Computed values

When NiMnIn2O6 (P21/c) is measured, the ordered moment is 3 μB (for Mn, 1.5 K, neutron powder diffraction).
Task: estimate the r2SCAN+U result for NiMnIn₂O₆ in #14.
Answer: maximum local moment m_max 2.73 μ_B, magnetic polarization J 0.56 T and energetic preference for ferromagnetism over the lowest-lying alternative ordering 9 meV per magnetic atom

Q: What does r²SCAN give for ZrMnSn in #189?
A: The maximum local moment m_max is 3.77 μ_B, the magnetic polarization J is 0.56 T, the modulus of the electron spin polarization P(EF) is 7 % and the energetic preference for ferromagnetism over the lowest-lying alternative ordering is 112 meV per magnetic atom.